Measurements on NdFeO3 (Pnma) find a = 5.578, b = 7.764, c = 5.455 Å (295 K, powder XRD, on the paper's own axes). At the PBE+U level, NdFeO3 (Pnma) shows a lattice parameter a of 5.696 Å, a b of 7.847 Å and a length of lattice vector c of 5.489 Å.

Measurements on NaYbS2 (R-3m) find a = 3.904 Å (tabulated as the in-plane octahedron edge). According to PBE+D3, NaYbS2 (R-3m) has a lattice parameter a of 3.904 Å and a length of lattice vector c of 19.405 Å.

Experiment gives InSb2Se4Br (C2/m) a = 20.772, b = 4.002, c = 11.939 Å (293 K, X-ray diffraction, on the paper's own axes). According to HSE06, InSb2Se4Br (C2/m, #12) has a lattice parameter a of 21.498 Å, a b of 4.008 Å, a length of lattice vector c of 12.514 Å and an angle β between lattice vectors a and c of 120.49 deg.

Experimentally, YSi (Cmcm) has a = 4.251, b = 10.526, c = 3.826 Å (on the paper's own axes). At the HSE06 level, CrB-type YSi shows a lattice parameter a of 4.279 Å, a b of 10.514 Å and a length of lattice vector c of 3.826 Å.

Experiment gives Cd2SnO4 (Pbam) a = 5.546, b = 9.888, c = 3.193 Å (diffraction, on the paper's own axes). At the vdW-DF2 level, orthorhombic Cd2SnO4 shows a lattice parameter a of 5.740 Å, a b of 10.331 Å and a length of lattice vector c of 3.303 Å.

In experiments on CeSn3 (Pm-3m), a = 4.72 Å (cubic). At the B3LYP level, CeSn3 (Pm-3m, #221) shows a lattice parameter a of 4.852 Å.

As measured, NaBr (Fm-3m) has a = 5.96 Å (rock-salt (B1), 298 K). According to HSE06, rock-salt NaBr (Fm-3m) has a lattice parameter a of 5.994 Å.

As measured, EuB6 (Pm-3m) has a = 4.18 Å (CaB6 type). According to PBE, EuB6 (Pm-3m) has a lattice parameter a of 4.154 Å.

Experiment gives ThS (Fm-3m) a = 5.682 Å (face-centred cubic). According to vdW-DF2, NaCl-type ThS has a lattice parameter a of 5.885 Å.

Experimentally, UN (Fm-3m) has a = 4.889 Å (face-centred cubic). According to B3LYP, UN (Fm-3m, #225) has a lattice parameter a of 5.006 Å.

According to PBE, KSb5S8 (Pc, #7) has a lattice parameter a of 8.709 Å, a b of 19.726 Å, a length of lattice vector c of 12.624 Å and an angle β between lattice vectors a and c of 133.59 deg.

Experiment gives Fe3P (I-4) a = 9.108, c = 4.455 Å (body-centred tetragonal, X-ray diffraction). According to RPBE, Fe3P (I-4, #82) has a lattice parameter a of 9.143 Å and a length of lattice vector c of 4.414 Å.

As measured, ScFe2 (P63/mmc) has a = 4.954, c = 8.104 Å (powder, energy-dispersive XRD at zero pressure). At the PBE0 level, hexagonal Laves phase ScFe2 (P63/mmc, #194) shows a lattice parameter a of 5.128 Å and a length of lattice vector c of 8.206 Å.

As measured, YF3 (Pnma) has a = 6.367, b = 6.858, c = 4.393 Å (orthorhombic beta-YF3 type, 293 K, Pnma setting, X-ray diffraction, on the paper's own axes). According to r2SCAN, β-YF3 has a lattice parameter a of 6.372 Å, a b of 6.869 Å and a length of lattice vector c of 4.384 Å.

Experimentally, Rb (Im-3m) has a = 5.705 Å (bcc, 293 K). At the optB88-vdW level, body-centered cubic Rb shows a lattice parameter a of 5.498 Å.

Experiment gives Ba2NiWO6 (Fm-3m) a = 8.06 Å (powder, diffraction). According to r2SCAN, double perovskite Ba2NiWO6 has a lattice parameter a of 8.073 Å.

In experiments on Ti2AlC (P63/mmc), a = 3.04, c = 13.6 Å (powder, XRD). According to vdW-DF2, 211 MAX phase Ti2AlC has a lattice parameter a of 3.118 Å and a length of lattice vector c of 13.810 Å.

Measurements on IrSe2 (Pnma) find a = 20.94, b = 3.74, c = 5.93 Å (diffraction, on the paper's own axes). According to PBE, IrSe2 (Pnma, #62) has a lattice parameter a of 21.245 Å, a b of 3.800 Å and a length of lattice vector c of 6.015 Å.

At the BLYP level, Sb5O7I (P21/c, #14) (remark: it relaxed far from the starting structure) shows a lattice parameter a of 7.356 Å, a b of 14.533 Å, a length of lattice vector c of 14.449 Å and an angle β between lattice vectors a and c of 122.25 deg.

In experiments on Ba(IO3)2·H2O (C2/c), b = 7.981 Å (single crystal, 295 K, single-crystal X-ray diffraction, on the paper's own axes). According to BEEF-vdW, Ba(IO3)2·H2O (C2/c, #15) has a lattice parameter a of 13.803 Å, a b of 8.314 Å, a length of lattice vector c of 9.277 Å and an angle β between lattice vectors a and c of 132.13 deg.

Measurements on MnAs (P63/mmc) find a = 3.721, c = 5.705 Å (hexagonal NiAs-type (alpha), 298 K, synchrotron powder XRD). At the HSEsol level, hexagonal MnAs shows a lattice parameter a of 3.764 Å and a length of lattice vector c of 5.860 Å.

In experiments on Pb4V2O4(Se2O5)(SeO3)4 (Fdd2), a = 12.215, b = 25.029 Å (single crystal, 296 K, single-crystal X-ray diffraction, on the paper's own axes). At the SCAN level, Pb4V2O4(Se2O5)(SeO3)4 (Fdd2, #43) shows a lattice parameter a of 12.286 Å, a b of 24.887 Å and a length of lattice vector c of 13.031 Å.

According to RPBE, NbSe3 (P21/m) (remark: it relaxed far from the starting structure) has a lattice parameter a of 12.447 Å, a b of 3.538 Å, a length of lattice vector c of 16.878 Å and an angle β between lattice vectors a and c of 115.40 deg.

Experiment gives CuV2S4 (Fd-3m) a = 9.824 Å (spinel). According to BEEF-vdW, CuV2S4 (Fd-3m) has a lattice parameter a of 9.948 Å.

In experiments on EuIr2Si2 (I4/mmm), a = 4.066, c = 10.022 Å (10 K, synchrotron powder diffraction). At the rev-vdW-DF2 level, EuIr2Si2 (I4/mmm, #139) shows a lattice parameter a of 4.102 Å and a length of lattice vector c of 10.119 Å.

Measurements on BaCoF4 (Cmc21) find a = 4.217, b = 14.657, c = 5.866 Å (296 K, diffraction, on the paper's own axes). According to B3LYP, BaCoF4 (Cmc21, #36) has a lattice parameter a of 4.211 Å, a b of 14.962 Å and a length of lattice vector c of 5.973 Å.

At the r2SCAN level, AsSeI (P21/c, #14) shows a lattice parameter a of 9.279 Å, a b of 4.262 Å and a length of lattice vector c of 13.450 Å.

According to r2SCAN0, CuHg(SeO3)2 (P21/c, #14) has a lattice parameter a of 7.539 Å, a b of 10.385 Å, a length of lattice vector c of 7.479 Å and an angle β between lattice vectors a and c of 95.10 deg.

In the lab, Th3N4 (R-3m) shows a = 3.87, c = 27.39 Å (hexagonal). At the r2SCAN-L level, Th3N4 (R-3m) shows a lattice parameter a of 3.876 Å and a length of lattice vector c of 27.471 Å.

In the lab, MnS2 (Pa-3) shows a = 6.108 Å (C2 (pyrite type), diffraction). According to B3LYP, hauerite (MnS2) (Pa-3, #205) has a lattice parameter a of 6.204 Å.

According to BLYP, livingstonite (HgSb4S8) (remark: it relaxed far from the starting structure) has a lattice parameter a of 25.294 Å, a b of 4.733 Å, a length of lattice vector c of 31.362 Å and an angle β between lattice vectors a and c of 103.09 deg.

In the lab, TiFe (Pm-3m) shows a = 2.977 Å (CsCl structure, 298 K). At the rev-vdW-DF2 level, TiFe (Pm-3m, #221) shows a lattice parameter a of 2.933 Å.